First-principles data

Nd2AlNO3 in I4mm by PBEsol+U+SOC => maximum local spin moment 2.805 μ_B, largest orbital moment magnitude on any atom 3.363 μ_B
LiZrNiIn in P4/nmm by HISS+SOC (remark: doubtful: it includes the strain energy of another functional's geometry) => ΔE relative to the F-43m configuration 243.1 meV/atom
Hf3S4Se2, sheet by r²SCAN => hole effective mass m_h* harmonically averaged over directions 0.213 m0
AgCu3Al6 in P3m1 by HSE => electronic DOS in a window of about ±0.2 eV centered on the Fermi energy 0.217 states/eV per atom
Ni3CuAl6 in P3m1 by SevenNet-0 (machine-learned potential) (remark: without LO-TO splitting) => ω_max(Γ) 326 cm^-1
Cs2NiCl5 in P4/mmm by r2SCAN+rVV10 => formation enthalpy -1.66 eV atom⁻¹
1T-PdSe2, under uniaxial strain of +2% in the [1-100] direction by HSE => calculated band gap 0.00 eV [expt.: unstrained PdSe2 (layered pentagonal, Pbca): band gap = 0.5 eV (optical transmission and reflection)]
NaAu3MnTe4 in P-43m by PBEsol+DMFT => calculated band gap 0.00 eV
Ta3Ru in P4/mmm by r²SCAN => electronic DOS in a window of about ±0.2 eV centered on the Fermi energy 0.375 states/eV per atom, Fermi-surface average of v_F 6.191 10⁵ m/s
Sr3Sc2O7 in I4/mmm by r²SCAN => power reflection coefficient at 589 nm 1.088 %, refractive index at 589 nm 1.044, k (589 nm) 0.210, refractive index at 193 nm 2.459, k (193 nm) 0.661
NaLiMgZrSe4 in P2/m, under uniaxial strain of -1.5% in the [100] direction by HSE => unit-cell edge length a 6.611 Å, cell parameter along the b axis 3.909 Å, cell parameter along the c axis 7.068 Å, mass density 4.423 g/cm^3, mean NN distance 2.728 Å, min. Zr–1NN distance 2.666 Å
BaSrY2O5 in P-1 by GGA-PBEsol => volume 16.4 Å^3/atom
K3BP2 in C2/c by HSE => volume 29.3 Å^3/atom [expt.: volume = 29.20 Å³/atom (diffraction)]
Co4Ga in I4/m, (001)-layered antiferromagnetic order by LDA => net magnetization 0.00 μB/atom
Pb3Se4 in Pbam by MACE-MPA-0 (machine-learned potential) => K_0 16 GPa
BeCu2HfTe4 in I-4 by PET-MAD-S 1.6 (machine-learned potential) => second-order elastic constant C44 16.17 GPa, VRH Poisson's ratio 0.394, longitudinal acoustic velocity (polycrystalline average) 3.388 km s⁻¹, transverse elastic wave velocity in the polycrystal 1.417 km s⁻¹, elastic Debye temperature θ_D 158.9 K